Computed values

Crystal; Symmetry; System; observed; Method; Remark; Result
GeMgN4Pb2; Ama2, no. 40; -; -; r2SCAN; -; DOS within ~0.4 eV of EF 0.249 states/eV per atom
SSe3TiW; P3m1, no. 156; +3% (0001) biaxial strain; -; r²SCAN+rVV10; -; DOS within ~0.2 eV of EF 0.182 states/eV per atom
SnGeO4; Pmn21; -3% biaxial strain in the (010) plane; -; WC; -; V/N 10.8 Å3/atom
InSSeTl; R3m, no. 160; -; -; AM05; -; min. optical phonon freq. at Γ (imag. as negative) 40.47 cm^-1
CMoNNb; P3m1, no. 156; -2.4% (0001) biaxial strain; -; PBE; -; relative change in the (0001) interplanar spacing 1.131 %
FeB-type NiY; Pnma, no. 62; -0.8% (001) biaxial strain; NiY (Pnma): a = 7.156, b = 4.124, c = 5.515 Å (diffraction, on the paper's own axes); PBEsol; -; "lattice parameter along the a axis 6.978 Å; length of lattice vector b 4.041 Å; unit-cell edge length c 5.445 Å; theoretical density 6.385 g cm⁻³; average nearest-neighbour interatomic distance 2.654 Å; shortest Y–X distance (X in the first shell) 2.829 Å"
GaInO6Sc2; P-3m1, no. 164; -1.6% (0001) biaxial strain; -; rev-vdW-DF2; -; theoretical VBM–CBM gap 2.46 eV
Ge5Si; P3m1, no. 156; +0.75% (11-20) biaxial strain; -; MACE-MPA-0 (machine-learned potential); -; min. optical phonon freq. at Γ (imag. as negative) 64.68 cm^-1
CdInS4Sb; I-4, no. 82; -; -; revPBE; -; theoretical minimum vertical band gap 1.532 eV
FePtNi6; P4/mmm; -4.5% biaxial strain in the (001) plane; -; PBEsol; doubtful; E_strained − E_unstrained 50.74 meV atom⁻¹
CoCuNb; Imma, no. 74; -; -; r2SCAN; -; net magnetization 0.74 μB per atom
NbPdS6Ta; -; two-dimensional structure, under an in-plane biaxial strain of +2%; -; AM05; -; DOS within ~0.2 eV of EF 0.154 states/eV per atom